Computed values

* Mo [P63/mmc]: LAK volume 17 Å³/atom; vs experiment: Mo (Im-3m): volume = 15.58 Å³/atom (diffraction)